Task: estimate the MACE-MPA-0 (machine-learned potential) result for Hf2VPt in P4/mmm.
Answer: cell volume per atom 18.1 Å^3/atom

Task: estimate the PBEsol result for ZrTa4C5 in I4/mmm.
Answer: cell volume per atom 11.2 Å^3/atom

Q: What does HSEsol give for Y2O3 in R-3c?
A: The cell volume per atom is 14.1 Å^3/atom.
In the lab, Y2O3 (Ia-3) shows a volume of 14.81 Å³/atom (diffraction).

Q: What does r2SCAN+D4 give for La3LuO6 in Cm?
A: The cell volume per atom is 15.4 Å^3/atom.